Computed values

| compound | symmetry | case | functional | V/N [Å3/atom] | experimental value |
|---|---|---|---|---|---|
| orthorhombic PbSi$_{3}$C$_{4}$ | Amm2 | Amm2 site ordering | GFN1-xTB (tight binding) | 12.5 | - |
| tetragonal Pb$_{3}$SnS$_{4}$ | P4/mmm | - | PBEsol | 25.1 | - |
| TlSe-type TlInTe$_{2}$ | - | +2% biaxial strain parallel to (110) | CHGNet 0.3.0 (machine-learned potential) | 36.5 | unstrained TlInTe2 (I4/mcm): volume 32.28 Å³/atom (diffraction) |
| tetragonal CrTaN$_{2}$ | P4/mmm | - | PBE | 10.0 | - |
| orthorhombic ZrTiSiGe | Pmmm | +2% [001] uniaxial strain | PBEsol | 16.6 | - |
| cubic Ni$_{2}$MgSn | Fm$\bar{3}$m | - | PBE | 14.8 | volume 14.17 Å³/atom (diffraction) |
| orthorhombic W$_{2}$Ir$_{3}$Co$_{3}$ | Amm2 | - | PBEsol | 13.0 | - |
| Ta2Ge | P-3m1 | - | PBE | 18.3 | - |
| trigonal SnSi$_{5}$C$_{3}$Ge$_{3}$ | P3m1 | -1% [0001] uniaxial strain | PET-MAD-S 1.6 (machine-learned potential) | 16.2 | - |
| monoclinic ordered Sn$_{0.25}$Ge$_{0.75}$Te | Cm | - | AM05 | 27.6 | - |
| monoclinic Ir$_{2}$B$_{3}$ | C2/m | - | PBE | 10.2 | - |
| trigonal In$_{8}$WSSe$_{6}$ | P3m1 | 1.5 GPa | rVV10 | 28.2 | - |
| orthorhombic Ag$_{2}$InSn | Cmmm | -1% biaxial strain parallel to (010) | PBE | 21.3 | - |
| monoclinic CdZnW$_{2}$O$_{8}$ | P2 | - | LDA | 11.4 | - |
| CsCl-type LiAu | Pm$\bar{3}$m | - | r2SCAN | 14.8 | - |
| orthorhombic Mg$_{2}$Cd$_{3}$ZnTe$_{6}$ | C222 | +1% [100] uniaxial strain | PBE | 34.5 | - |